Computed values

In the lab, SiO2 (P213) shows a volume of 15.29 Å³/atom (diffraction). Calculations on SiO2 in P213 with PBE+D3(BJ) yield a volume of 13.6 Å³/atom.
With GFN1-xTB (tight binding), we obtain for zincblende AlP in F-43m a volume of 21.5 Å³/atom.